Computed values

According to DFT (PBEsol), cubic Sr6ZrO8 in Fm-3m, no. 225 (pressurized to 8 GPa) has a volume per atom of 15.9 Å³ per atom.
At the r²SCAN+D3(BJ) level, Ga2AlAs3 in Cmc21 shows a harmonic mean of the directional hole effective masses of 0.207 m0.
According to r2SCAN meta-GGA, orthorhombic Cd2Zn3S3Se2 in Imm2, no. 44 (+2% (010) biaxial strain) has a d_max from S to its first coordination shell of 2.557 Å and an out-of-plane strain ε⊥ for the (010) orientation of -1.589 %.
According to PET-MAD-S 1.6+D3(BJ) (machine-learned potential), tetragonal ordered AlP0.5As0.5 in P-4m2, no. 115 ((110)-plane biaxial strain: -3%, cell clamped out of plane) has an energy relative to the unstrained structure of 21.83 meV/atom and an average in-plane stress (tensile positive) of -5.852 GPa.
At the DFT (PBEsol) level, orthorhombic ordered In0.4Ga0.6Sb in Imm2, no. 44 shows a bulk modulus K of 47 GPa.
At the GAM level, rhombohedral PbBi2S4 in R-3m, no. 166 shows an electron effective mass of 0.27 m0.
According to DFT (PBEsol), Rb2AgInCl6 in Fm-3m (on the lattice of Rb2AgGaCl6) has a lowest optical phonon frequency at Γ (imaginary shown as negative) of -58.07 cm^-1 and an optical birefringence (extraordinary minus ordinary) of 0.000.
At the DFT (PBEsol) level, monoclinic digallium trisulfide shows a volume per atom of 21.3 Å³ per atom. In experiments on it, the volume is 21.34 Å³/atom (294 K, diffraction).